intermetallic TaFeRuAl in F-43m; DFT (r2SCAN); E$_{g}$ (r2SCAN, no SOC): 0.49 eV
příbramite (copper antimony diselenide); DFT (r2SCAN); E$_{g}$ (r2SCAN, no SOC): 0.72 eV [measured: optical gap = 1.04 eV (taken as an indirect gap, at an unstated temperature, by diffuse reflectance, on a powder)]
Li$_{2}$Ge$_{4}$O$_{9}$ in Pca2$_{1}$; DFT (r2SCAN); E$_{g}$ (r2SCAN, no SOC): 3.70 eV
C$_{12}$H$_{10}$I$_{3}$N$_{2}$Sb in P-1; DFT (r2SCAN); E$_{g}$ (r2SCAN, no SOC): 1.70 eV